Computed values

r²SCAN+U run on CaNi₂O(PO₄)₂ in Pnma finished: DOS(EF) = 0.12 per eV per atom
r²SCAN+rVV10 run on Y₄InSe₃ in Cmmm finished: absorption cross section per unit volume of a small sphere in water from 400 to 700 nm = 25 μm²/μm³, absorption cross section per unit volume of a small sphere in water from 700 to 1350 nm = 10 μm²/μm³
r²SCAN+rVV10 run on Ba5Sn2Sb6 in Pbam finished: convex hull distance ΔE_hull = 0.0 meV atom⁻¹, crystal binding energy relative to isolated atoms = 3.67 eV per atom, mass per unit volume = 5.49 g cm⁻³, ΔEf with SOC = -0.993 eV per atom
r²SCAN+rVV10 run on Ag₃VSe₂S₂ in Cmm2 finished: first-neighbor distance r(V–S) = 2.22 angstrom, first-neighbor distance r(V–Se) = 2.40 angstrom, first-neighbor distance r(Ag–S) = 2.46 angstrom
r²SCAN+rVV10 run on AuSbO₄ in Cmmm finished: theoretical smallest valence-to-conduction band separation at the same k-point = 1.41 eV, theoretical band-gap energy (incl. SOC) = 1.35 eV
r²SCAN+SOC run on Ti₂MnFeIr₂Al₂ in P4̄m2 finished: magnetocrystalline anisotropy coefficient = -7.34 MJ/m³, E_MCA = -2.6 meV per magnetic atom, spin magnetization = 0.22 T
r2SCAN meta-GGA run on Mg₄Rh₂AlSi in P6̄m2 finished: N_4d(EF) of Rh in states/(eV·Rh atom) = 0.33, N_3p(EF) of Al in states/(eV·Al atom) = 0.62, N_3p(EF) of Si in states/(eV·Si atom) = 0.51
r2SCAN meta-GGA run on LaMo6Se8 in R-3 finished: Mo NQCC (absolute value) = 1.71 MHz, highest NQR transition frequency for Mo = 0.490 MHz
r2SCAN meta-GGA run on ScRuPtGa in F4̄3m finished: perceptual lightness L* = 73, CIELAB a* = 2, CIE 1976 b* coordinate = 3, C* value in CIELAB color space = 4
r2SCAN meta-GGA run on Mg₅Sn₂Si₂ in Cmce, recoil-free γ-ray resonance absorption by tin-119 finished: δIS (Sn, rel. to CaSnO₃ or SnO₂) = 2.35 mm/s, tin quadrupole splitting Δ = 1.56 mm/s, EFG Vzz (Sn) = -18.7 ×10²¹ V/m², asymmetry parameter of the electric field gradient at Sn = 0.26
r²SCAN shifted to the HSE06 gap run on graţianite (Bi₂MnS₄) finished: refractive index along c* at a wavelength of 589 nm = 3.44, n(589 nm) at 4° from the a axis = 3.60, refractive index at 589 nm for light polarized at 4° to b = 3.70
r²SCAN+U run on NaSmCoWO₆ in P2₁ finished: number of 5d electrons per samarium atom in filled states = 1.2, VBM-referenced center of mass of the occupied Sm 5d partial DOS = -3.44 eV, number of 3d electrons per cobalt atom in filled states = 7.1, VBM-referenced center of mass of the occupied Co 3d partial DOS = -2.52 eV, number of 5d electrons per tungsten atom in filled states = 3.0, VBM-referenced center of mass of the occupied W 5d partial DOS = -4.95 eV
r²SCAN+U run on KLiMn(CO₃)(PO₄) in P2₁ finished: average Bader volume of K = 20.1 Å^3, average Bader volume of Li = 3.4 Å^3, average Bader volume of Mn = 9.1 Å^3, average Bader volume of C = 3.5 Å^3, average Bader volume of P = 2.8 Å^3, average Bader volume of O = 16.6 Å^3
r2SCAN meta-GGA run on double perovskite Sr₂GaTaO₆ in Fm3̄m finished: atomic volume = 12.3 Å³ per atom; vs observed: Sr2GaTaO6 (I4/m): volume 12.27 Å³/atom (298 K, diffraction)
r2SCAN meta-GGA run on Y₂Ir₃CuP₄ in P4̄m2 finished: dip position in the reflection spectrum = 540 nm, R_min at the reflectivity dip = 35 %
r2SCAN meta-GGA run on Ca₃LaPt₈ in R3m finished: G = 61.8 GPa, Young's modulus E = 163 GPa, ν = 0.32, mass per unit volume = 13.2 g cm⁻³, incompressibility K = 149 GPa, universal elastic anisotropy index = 0.27
r2SCAN meta-GGA run on Ag₂AsS₂ in Pc finished: first-neighbor distance r(As–S) = 2.22 angstrom, first-neighbor distance r(Ag–S) = 2.40 angstrom
r²SCAN+U run on FeTiSbO6 in P-31c finished: first-neighbor distance r(Ti–O) = 1.97 angstrom, first-neighbor distance r(Sb–O) = 1.99 angstrom, first-neighbor distance r(Fe–O) = 2.07 angstrom
r²SCAN+rVV10 run on YPO₄·2H₂O in C2/c finished: compression modulus = 82 GPa
r2SCAN meta-GGA run on Zr₂NiSiP in P6₃/mmc finished: ρλ along the worst axis = 16.9 ×10⁻¹⁶ Ω m²
r²SCAN shifted to the HSE06 gap+SOC run on Cs₄Rb₂BiSb in P6̄m2 finished: theoretical absorption onset relative to the band gap = 0.33 eV, direct optical absorption onset E_onset at 10 μm⁻¹ = 1.36 eV, α at 589 nm (direct transitions only) = 21 per μm, η_max of an ideal 0.5 μm thick solar cell (direct transitions only) = 4.9 %
r²SCAN+rVV10 run on As₂O₃ in C2 finished: C44 = 4.9 GPa, C55 = 2.5 GPa, C66 = 16.6 GPa, C15 = -0.8 GPa, C25 = -1.1 GPa, C35 = 1.6 GPa
r²SCAN+rVV10 run on C11H7ClN4O in P-1 finished: number of 2p electrons per carbon atom in filled states = 2.5, VBM-referenced center of mass of the occupied C 2p partial DOS = -5.76 eV, number of 1s electrons per hydrogen atom in filled states = 0.6, VBM-referenced center of mass of the occupied H 1s partial DOS = -6.08 eV, number of 2p electrons per oxygen atom in filled states = 4.6, VBM-referenced center of mass of the occupied O 2p partial DOS = -3.65 eV
r2SCAN meta-GGA run on Ag₂GaAl₂ in P3̄m1 finished: formation energy = 0.04 eV per atom
r²SCAN+rVV10 run on Bi₂Ge₂S₅ in P3̄m1 finished: compression modulus = 42 GPa
r2SCAN meta-GGA run on Na₄Ag₃PbF₁₂ in Im3̄ finished: electron effective mass m* = 39.00 m₀
r2SCAN meta-GGA run on Mg₈AgZn₂ in C2/m finished: average Bader volume of Mg = 8.8 Å^3, average Bader volume of Ag = 52.2 Å^3, average Bader volume of Zn = 48.1 Å^3
r2SCAN meta-GGA run on Y₃Pd₂Au in P2₁/m finished: average Bader volume of Y = 16.3 Å^3, average Bader volume of Pd = 28.5 Å^3, average Bader volume of Au = 31.1 Å^3
r2SCAN meta-GGA run on HfPdPtAl in F4̄3m finished: plasma frequency = 5.10 eV, root-mean-square Fermi velocity = 5.75 ×10⁵ m/s, product of electrical resistivity ρ and carrier mean free path λ = 11.3 ×10⁻¹⁶ Ω m²
r2SCAN meta-GGA run on Sc8ZnGa2 in C2/m (remark: metallic, and in good metals electrons carry most of the heat) finished: K/μ = 2.01, P-wave velocity VP = 5.27 km s⁻¹, transverse wave speed cT = 2.88 km s⁻¹, average acoustic velocity = 3.21 km s⁻¹, Debye temperature (ΘD) = 343 K, minimum phonon thermal conductivity = 0.79 W/(m·K)
r²SCAN+rVV10 run on C₉H₁₀N₂O₄S in P2₁ finished: atomic volume = 9.3 Å³ per atom
r2SCAN meta-GGA run on YNi₂Ga₃ in P6/mmm finished: perceptual lightness L* = 74, CIELAB a* = 5, CIE 1976 b* coordinate = 3, C* value in CIELAB color space = 6